First-principles data

compound & symmetry & system & theory & remark & volume per atom [Å3/atom] & measured \\
\hline
In4Te2SeS & P3m1 & +1.5% biaxial strain in the (0001) plane & PET-MAD-S 1.6+D3(BJ) (machine-learned potential) & - & 32.0 & - \\
Co & I4/mmm & - & EAM (force field) & doubtful: it relaxed to a cell whose proportions differ from the given one's by over 8% & 11.1 & Co (Fm-3m): volume 11.13 Å³/atom (291 K, diffraction) \\
silver aluminum telluride (AgAlTe2) & I-42d & - & rev-vdW-DF2 & - & 31.3 & volume 29.31 Å³/atom (diffraction) \\
gallium aluminum antimonide (GaAl5Sb6) & Pmm2 & - & GGA-PBEsol & - & 29.2 & - \\
lanthanum yttrium aluminum oxide (La2YAlO6) & Pm & - & GGA-PBE & - & 17.2 & - \\
AgAuSn8 & C222 & - & r²SCAN & - & 25.6 & - \\
Mg5HgSTe2Se3 & Cm & -2.4% biaxial strain in the (100) plane & GGA-PBEsol & - & 27.5 & - \\
NiAs-type SnCu & - & - & PW91 & - & 19.3 & volume 19.33 Å³/atom (diffraction) \\